Calculated properties

r2SCAN predicts that Mg4HfO6 (C2) has a shear modulus of 100 GPa and a Young's modulus of 243 GPa. the study of a defect (r²SCAN, against HSE06's band edges, with one trapped carrier's self-interaction removed) predicts that a substitutional potassium impurity at the barium site in Ba2RhNbO6 (Fm-3m) has a defect's formation energy in mid-gap, under the growth that favours it of -0.11 eV. an estimate of Ce³⁺'s light (r²SCAN+U ΔSCF and a learned potential's force constants) gives Sr2AlPN4 (I-4) an estimated Stokes shift of Ce³⁺ of 0.18 eV and an estimated width of each of Ce³⁺'s two emission bands at 300 K of 168 meV. r²SCAN+U predicts that Ca8AlV3O16 (P-1) has a shear modulus of 57 GPa and a Young's modulus of 152 GPa. r²SCAN+D4 predicts that the (0001) surface of 2H-TaSe2 (P63/mmc) has a work function of 5.47 eV. In experiments on TaSe2 (P63/mmc), the work function is 5.5 eV (film, 4 layers, in-situ ultraviolet photoemission). r2SCAN predicts that a (10-1) slab of Er4Mg3Si2 (P2/m) has a surface energy of 0.98 J/m². r2SCAN gives In17RuMo2SbO36 (P1) a bulk modulus of 175 GPa. r2SCAN gives ZnHf3N2 (P63/mmc) a formation energy of -1.32 eV per atom.